- La₂RuAlO₆ (space group I4/m), +2.4% uniaxial deformation along [001]: MACE-MPA-0 (machine-learned potential) mean atomic volume 12.0 Å³ per atom
- CuCrO₂ (space group C2/m): SevenNet-l3i5 (machine-learned potential) mean atomic volume 11.5 Å³ per atom; vs measured: CuCrO2 (R-3m): volume = 10.91 Å³/atom (diffraction)
- WO₂Br (space group P4/mmm): PET-OMat-S (machine-learned potential) mean atomic volume 20.2 Å³ per atom
- Y2ScAlO6 (space group P-6m2): SevenNet-l3i5 (machine-learned potential) mean atomic volume 13.0 Å³ per atom
- PbZnSeTe (space group R3m): AM05 mean atomic volume 26.0 Å³ per atom
- Ta₃NbS₈ (space group Imm2): LDA mean atomic volume 17.5 Å³ per atom
- Cu₂SSe (space group P4mm): LDA mean atomic volume 16.6 Å³ per atom
- Ru₂CuAl₅ (space group Pmm2): rSCAN mean atomic volume 13.7 Å³ per atom
- B2 WMo (space group Pm-3m), -3% uniaxial strain along [111]: EAM (force field) mean atomic volume 15.7 Å³ per atom
- Al₃GaN₄ (space group P3m1): GGA-PBE mean atomic volume 10.9 Å³ per atom
- PtIn₂ (space group Fm3̄m), ε_biax = -2% in the (001) plane: r²SCAN mean atomic volume 21.6 Å³ per atom; vs measured: unstrained PtIn2 (Fm-3m): volume = 21.37 Å³/atom (diffraction)
- Ta₄MoWCo₂ (space group P4/mmm), ε_biax = +1.5% in the (110) plane: CHGNet 0.3.0 (machine-learned potential) mean atomic volume 16.1 Å³ per atom
- SrZrPd₂Bi₂ (space group R3m): GGA-PBEsol mean atomic volume 24.8 Å³ per atom
- BaCaHf₂O₆ (space group P4/mmm): BLYP mean atomic volume 14.8 Å³ per atom
- SnSi7C8 (space group R3m), +1% biaxial strain in the (0001) plane: GGA-PBE mean atomic volume 11.4 Å³ per atom
- SiGe (space group I4̄m2): PET-OMAD-S (machine-learned potential) mean atomic volume 16.6 Å³ per atom
- WMoC₂ (space group Pmm2): PET-OMat-S (machine-learned potential) mean atomic volume 10.5 Å³ per atom
- LaZnSn (space group Ima2), -1.6% uniaxial deformation along [010]: GGA-PBEsol mean atomic volume 25.1 Å³ per atom
- MgZnHg₆SeSTe₆ (space group R3m): GGA-PBEsol mean atomic volume 31.5 Å³ per atom
- NiO2 (space group Fd-3m): LDA+U mean atomic volume 9.1 Å³ per atom
- SnPtS₂Te₂ (space group P2/m): GGA-PBEsol mean atomic volume 24.1 Å³ per atom
- hcp Ti: CHGNet 0.3.0 (machine-learned potential) mean atomic volume 17.4 Å³ per atom; vs measured: volume = 17.66 Å³/atom (diffraction)
- BaNi₂AsSb (space group I4mm): GGA-PBE mean atomic volume 21.6 Å³ per atom
- GaAl₃S₄ (space group I4̄2m), 2.5 GPa: rev-vdW-DF2 mean atomic volume 19.7 Å³ per atom